Computed values

α-caesium chloride in Pm-3m, no. 221 by vdW-DF3-opt2 => second-order elastic constant C33 39.4 GPa, second-order elastic constant C44 11.2 GPa, second-order elastic constant C66 11.2 GPa; vs experiment: C44 8.04 GPa (CsCl type, single crystal, 298 K, adiabatic)
fluorite-type LaH2 in Fm-3m by optB86b-vdW => magnetization M 0.00 μB/atom
orthorhombic lanthanum gallium oxide by DFT (LDA) => optical permittivity ε_opt 5.03
chalcocyanite (cupric sulfate) by r2SCAN, with HSE06's ε∞ => static relative permittivity 7.2; vs experiment: static permittivity 10.3 (293 K, anhydrous)
orthorhombic Bi2Sr2O5 in Pnma, no. 62 by HSEsol => lattice parameter a 14.230 Å, unit-cell edge length b 6.112 Å, cell length c 7.589 Å; vs experiment: a = 14.307 Å (powder XRD, on the paper's own axes)
gamma-CuBr in F-43m by vdW-DF3-opt2 => calculated bandgap energy 0.40 eV; vs experiment: band gap 3.05 eV (zinc blende, 298 K)
Ta in Im-3m by MS2 => longitudinal sound speed 4.18 km/s, vT 1.99 km/s, ΘD 256 K; vs experiment: longitudinal speed of sound 4.158 km/s (cubic, 0 K), transverse speed of sound 2 km/s (293 K), Debye temperature 240 K (bcc)
spinel sodium wolframate by r2SCAN+D4 => lattice parameter a 9.056 Å; vs experiment: a = 9.13 Å (298 K, time-of-flight neutron powder diffraction)
hexagonal phosphoric anhydride by SCAN => atomic volume 15.2 Å3/atom; vs experiment: volume 14.48 Å³/atom (diffraction)
scheelite-type calcium molybdenum oxide in I41/a, no. 88 by rev-vdW-DF2 => lattice parameter a 5.230 Å, cell length c 11.395 Å; vs experiment: a = 5.226, c = 11.43 Å (scheelite, 298 K, X-ray diffraction)
otavite (cadmium(II) carbonate) in R-3c, no. 167 by optB88-vdW => E_form -1.49 eV atom⁻¹; vs experiment: formation enthalpy -754 kJ/mol (trigonal)
wurtzite InN in P63mc by HSE06+D3 (remark: the highest of several in any direction) => LO(Γ) frequency 632 cm-1; vs experiment: zone-centre LO phonon 590 cm⁻¹ (wurtzite, A1)